Compound; Space group; Case; Functional; Remark; Valence band maximum below the vacuum level [eV]; observed
GaLuO₃(112̄0) surface; No. 161; 5.4 Å thick layer; r2SCAN+D3(BJ); -; 6.59; -
AlN₆Sc₅(100) surface; No. 12; 6.6 Å thick layer; PBEsol; -; 3.30; -
GaInAsSb; R3m; (11-20) surface, 4.3 Å film; PBEsol; -; 4.98; -
MgGeN2; P3m1; (11-20) surface, 8.0 Å film; PBEsol; -; 4.93; -
ordered Mg₀.₅Zn₀.₅Te(112̄0) surface; No. 156; 4.5 Å thick layer; r2SCAN+rVV10; -; 6.07; -
ordered Cs₀.₅Rb₀.₅O(100) surface; No. 44; 4.2 Å thick layer; PBE+D3; -; 1.91; -
diamond (carbon); -; (111) surface, 18.6-Å-thick slab passivated with hydrogen; LDA; -; 3.71; -
beta-Si3N4; P63/m; (0001) surface, 7.3 Å film; PBE+D3; -; 5.57; -
corundum-type In2O3; R-3c; (0001) surface, 7.4 Å film; HSE06@PBE; -; 7.79; In2O3 (Ia-3): ionisation energy = 8.15 eV
InS (indium monosulfide); No. 160; free-standing 2D crystal, layer count 4; vdW-DF-cx; doubtful; 5.98; -
ordered Hf₀.₅Zr₀.₅S₂(100) surface; No. 119; 10.1 Å thick layer; HSE06@PBE; -; 6.67; -
BiSbSe2Te; R3m; sheet, 3 layers; r2SCAN+D4; doubtful; 5.36; -
ordered As₂Te₀.₅Se₂.₅; -; free-standing 2D crystal; HSE06@PBE; doubtful; 5.36; -
Sb₂SeTe₂; No. 166; free-standing 2D crystal, layer count 3; HSE06; doubtful; 4.76; -
As₂CdRbY(010) surface; No. 36; 7.5 Å thick layer; PBEsol; -; 3.43; -
PtS; P42/mmc; (101) surface, 18.3 Å film; PBEsol; -; 5.46; -
2H-tungsten disulfide; No. 194; free-standing 2D crystal, layer count 4; revTPSS; -; 5.22; WS2 (R3m): ionisation energy = 5.74 eV (film, 1 layer)
S₄Se₂Sn₃; -; point defect V_Sn× (next to 3 S and 3 Se) in a sheet, 27-atom simulation cell; HSE06@PBE; doubtful; 6.02; -
ordered Sn₀.₂₅Ge₀.₇₅Se; No. 11; free-standing 2D crystal, 1-layer-thick film; rev-vdW-DF2; doubtful; 4.56; -
gamma-CuI; F-43m; (110) surface, 18.9 Å film; HSE03; -; 5.42; CuI (F-43m): ionisation energy = 5.2 eV
S₃Se₄Sn₄Te; No. 156; free-standing 2D crystal, 1-layer-thick film; r2SCAN+D3(BJ); -; 6.25; -
SnSi3; Fmm2; (010) surface, 14.5 Å film, hydrogen-capped; optB88-vdW; -; 4.57; -
HgCdSTe; R3m; (11-20) surface, 8.9 Å film; r²SCAN; -; 5.58; -
ZnS (zinc sulfide); -; (101̄0)-oriented film, roughly 10 angstroms thick; r²SCAN; -; 6.19; -
orthorhombic zinc germanium nitride(100) surface; -; 5.5 Å thick layer; optB88-vdW; -; 5.91; -
KLaHf2O6; I-42m; (100) surface, 5.7 Å film; r2SCAN+D3(BJ); -; 5.50; -
YNbO₄ (yttrium niobate); No. 13; (001) surface, 7.9 Å thick layer; HSE06@PBE; -; 8.40; -
chalcopyrite zinc silicon phosphide(110) surface; No. 122; 3.8 Å thick layer; PBE; -; 5.83; -
CCdSiTe(112̄0) surface; No. 160; 3.9 Å thick layer; WC; -; 5.34; -
Hf3ZrSeS7; -; sheet; r²SCAN; -; 6.50; -
ordered Mg₀.₅Zn₀.₅O(112̄0) surface; No. 156; 9.8 Å thick layer; HSE06@PBE; -; 7.22; -
Al₄As₄GaP(112̄0) surface; No. 160; 4.0 Å thick layer; PBEsol+D3(BJ)-ATM; -; 5.58; -